DFT results

Task: estimate the HSE06 result for As3CdIn2PSi (space group Cm, no. 8).
Answer: volume per atom 25.5 Å³/atom

Task: estimate the PET-OMat-S (machine-learned potential) result for AgGaSe2 (space group P-4m2) (+0.8% uniaxial strain along [110]).
Answer: volume per atom 25.8 Å³/atom
Measurements on unstrained AgGaSe2 (I-42d) find a volume of 24.42 Å³/atom (diffraction).

Task: estimate the r2SCAN result for Mg2Si2As3P (space group C2).
Answer: volume per atom 22.7 Å³/atom

Task: estimate the r2SCAN result for AlBGa2Sb4 (space group P3m1, no. 156).
Answer: volume per atom 26.3 Å³/atom

Q: What does MACE-MPA-0 (machine-learned potential) give for Co6Ga4MnV (space group C2/m, no. 12)?
A: The volume per atom is 12.0 Å³/atom.

Task: estimate the HSE06 result for AcF6Ga (space group R-3m, no. 166) (pressure: 12 GPa).
Answer: volume per atom 11.8 Å³/atom

Q: What does MACE-MPA-0 (machine-learned potential) give for NiAs-type scandium monotelluride (ε_biax = +1% in the (11-20) plane)?
A: The volume per atom is 25.9 Å³/atom.

Task: estimate the HSE06 result for ordered ZnS0.25Se0.25Te0.5 (space group Cm, no. 8).
Answer: volume per atom 25.2 Å³/atom